First-principles data

* rock-salt KF: HSE06 calculated lowest direct bandgap 8.10 eV; vs experimental value: band gap 11.0 eV (rock-salt, approximate)
* stibnite Sb2S3 in Pnma, on the r2SCAN+rVV10 structure: evGW0 calculated lowest direct bandgap 2.10 eV; vs experimental value: smallest direct gap 1.72 eV (single crystal, optical absorption)
* monoclinic Bi1 Cs1 Ge1 S4 in #14: vdW-DF-cx calculated lowest direct bandgap 1.84 eV
* orthorhombic SiSe2, r2SCAN+rVV10 optimized structure: HSE06 with spin-orbit coupling calculated lowest direct bandgap 2.85 eV
* orthorhombic Ge1 P4 Rb4 Se12 in #29: revPBE (remark: it relaxed far from the starting structure) calculated lowest direct bandgap 1.60 eV
* Na2Ta4O11 in R-3c, on the r2SCAN structure: G₀W₀@r2SCAN calculated lowest direct bandgap 5.49 eV; vs experimental value: smallest direct gap 4.5 eV (powder, UV-vis diffuse reflectance)
* trigonal Bi2 O6 Sr1 in #162: r2SCANh calculated lowest direct bandgap 2.85 eV
* cubic As2 Br3 Cd4 in #205: PBE0 calculated lowest direct bandgap 2.47 eV
* monoclinic Ba1 Ga4 Se7 in #7: PBE0 calculated lowest direct bandgap 3.21 eV; vs experimental value: band gap 2.73 eV
* orthorhombic Ca1 O3 Sn1 in #62: vdW-DF2 calculated lowest direct bandgap 2.04 eV
* haydeeite (Cu3Mg(OH)6Cl2): B3LYP calculated lowest direct bandgap 3.72 eV
* phenakite (Be2SiO4): rVV10 calculated lowest direct bandgap 5.57 eV; vs experimental value: band gap 8.5 eV (single crystal, 300 K, estimate from VUV reflection and luminescence excitation spectra)
* KSi2P3 in C2/c, on the r2SCAN structure: HSE06 calculated lowest direct bandgap 1.77 eV
* orthorhombic B3 Cs1 O5 in #19: r2SCANh calculated lowest direct bandgap 7.03 eV; vs experimental value: optical gap 7.42 eV (absorption edge)
* tetragonal SrC2 in #139: SCAN calculated lowest direct bandgap 2.77 eV
* α-Bi2Mo3O12, r2SCAN-optimized structure: HSE06 calculated lowest direct bandgap 3.71 eV; vs experimental value: band gap 2.88 eV